First-principles data

We ran GGA-PBE on hexagonal PdNi5 (P-6m2, No. 187) and found that its atomic volume is 11.8 Å3/atom.
We ran rev-vdW-DF2 on trigonal BiSbTe3 (P3m1, No. 156) and found that its atomic volume is 33.7 Å3/atom.
In the lab, unstrained SiC (24-layer polytype, R3m) shows a volume of 10.37 Å³/atom (diffraction). When trigonal silicon carbide (P3m1, No. 156) (+3% biaxial strain in the (10-10) plane) is calculated with PET-OMAD-S (machine-learned potential), the atomic volume is 10.9 Å3/atom.
When cubic perovskite rubidium manganese fluoride (Pm-3m, No. 221) is calculated with LDA, the atomic volume is 14.0 Å3/atom.